crystal & space group & system & measured & theory & remark & result \\
\hline
Cs$_2$TlSb & Imm2, no. 44 & - & - & PET-MAD-S 1.6 (machine-learned potential) & - & lowest ω$_{opt}$(Γ) (< 0 if imaginary) 36.81 cm^-1 \\
CsTl$_2$NbTeSe$_3$ & Cm, no. 8 & - & - & PET-OMat-S (machine-learned potential) & - & mean atomic volume 38 A^3/atom \\
B$_4$P$_3$As & P3m1, no. 156 & - & - & LDA & doubtful: it includes the strain energy of another functional's geometry & heat of formation -0.3 eV atom⁻¹ \\
Pd$_3$Ag$_{13}$ & Amm2, no. 38 & Pt$_{\mathrm{Ag}}$ center (site 4 of 7), 1 in every 26 substituted & - & PBEsol & - & energy of substitution 0.1 eV \\
MnPt7Si2 & I4/mmm & (100) surface, 7.9 Å film & - & r2SCAN+rVV10 & not the ground state & net magnetization 0.5 Bohr magnetons per atom \\
ε-InSe & P-6m2 & Al substituting for Se (site 1 of 2), 1 in 16 & - & r2SCAN+D3(BJ)-ATM & doubtful: the moment doesn't fit the electron count, so bands are partly filled on this k-mesh & net μ$_{spin}$ per cell 0.767 μB; largest single-site spin moment (m$_{max}$) 0.165 μB \\
ScIn$_2$N$_3$ & P3m1, no. 156 & (11$\bar{2}$0)-oriented surface, slab thickness = 7.0 Å & - & TASK & - & electron affinity 2.7 eV \\
TaNb12Sb3 & Pmmm & - & - & LAK & doubtful: it includes the strain energy of another functional's geometry & heat of formation -0.2 eV atom⁻¹ \\
MgZn$_2$Se$_3$ & I$\bar{4}$m2, no. 119 & (100)-oriented surface, slab thickness = 6.1 Å & - & vdW-DF3-opt1 & doubtful: it includes the strain energy of another functional's geometry & surface formation energy 0.6 J m⁻² \\
YNi$_4$Sb$_2$ & P4$_2$/mnm, no. 136 & (001)-oriented surface, slab thickness = 10.0 Å & - & PBEsol & - & average DOS within approximately ±0.2 eV of the Fermi level 0.914 states/eV per atom \\
Bi2Te3-type In$_2$Te$_3$ & R$\bar{3}$m, no. 166 & Ga$_{\mathrm{In}}$ center, 1 in every 14 substituted & - & HSE06+D3(BJ) & - & energy of substitution 0.3 eV \\
NbO & Pm$\bar{3}$m, no. 221 & - & - & SOGGA & - & average DOS within approximately ±0.4 eV of the Fermi level 0.392 states/eV per atom \\
tolovkite (IrSbS) & P2$_1$3, no. 198 & (001)-oriented surface, slab thickness = 9.0 Å & - & PBEsol & - & valence band maximum below the vacuum level 4.9 eV \\
LaYZnAl & F-43m & Hf substituting for La, 1 in 8 & - & r2SCAN+SOC & - & average DOS within approximately ±0.4 eV of the Fermi level 0.657 states/eV per atom \\
CaAlSiN3 & P21 & (100) surface, 4.9 Å film & bulk CaAlSiN3 (alloy, Cmc21): band gap = 5.0 eV & HSE06 & - & calculated VBM–CBM gap 2.8 eV \\
UPS & P4/nmm, no. 129 & (100)-oriented surface, slab thickness = 9.3 Å & - & r²SCAN & - & average DOS within approximately ±0.2 eV of the Fermi level 0.619 states/eV per atom; spin polarization near the Fermi level 67.38 %; largest single-site spin moment (m$_{max}$) 2.458 μB \\